First-principles data

According to DFT-PBEsol, W2GeSi3 [Cmmm] (at 2.5 GPa) has a cell volume per atom of 14 Å³/atom.
At the DFT-r2SCAN level, CoPtSi4 [R-3m] shows a cell volume per atom of 14 Å³/atom.
According to PET-MAD-S 1.6 (machine-learned potential), Si2GeO6 [C222] (+2% biaxial strain in the (010) plane) has a cell volume per atom of 15 Å³/atom.
According to PET-MAD-S 1.6 (machine-learned potential), Nb2CN [Imm2] (-1.5% biaxial strain in the (010) plane) has a cell volume per atom of 11 Å³/atom.
At the SevenNet-0+D3(BJ) (machine-learned potential) level, TaNbSb2 [Imm2] (remark: doubtful: it relaxed to a cell whose proportions differ from the given one's by over 8%) shows a cell volume per atom of 20 Å³/atom.
When unstrained Ta3AlC2 (P63/mmc) is measured, the volume is 13.18 Å³/atom (293 K, diffraction). At the DFT-PBE level, Ta3AlC2 [P63/mmc] (-1% biaxial strain in the (0001) plane) shows a cell volume per atom of 13 Å³/atom.
As measured, unstrained HgSe (F-43m) has a volume of 28.07 Å³/atom (diffraction). At the PET-MAD-S 1.6 (machine-learned potential) level, zinc-blende HgSe [F-43m] (+2.4% biaxial strain in the (111) plane) shows a cell volume per atom of 31 Å³/atom.
According to DFT-PBE, Sr2TaSnO6 [P4/mmm] (at 10 GPa) has a cell volume per atom of 13 Å³/atom.
At the rigid-ion Morse (force field) level, CoZnO2 [P3m1] (+0.75% biaxial strain in the (0001) plane) (remark: not the ground state) shows a cell volume per atom of 12 Å³/atom.
Measurements on Cs2S (Pnma) find a volume of 39.93 Å³/atom (diffraction). According to PBEsol+D3(BJ), Cs2S [P42/mnm] has a cell volume per atom of 48 Å³/atom.
At the PET-OMAD-S (machine-learned potential) level, Ti3HfCN3 [R3m] shows a cell volume per atom of 10 Å³/atom.
At the r²SCAN+D3(BJ) level, Ga4Se3S [P3m1] shows a cell volume per atom of 24 Å³/atom.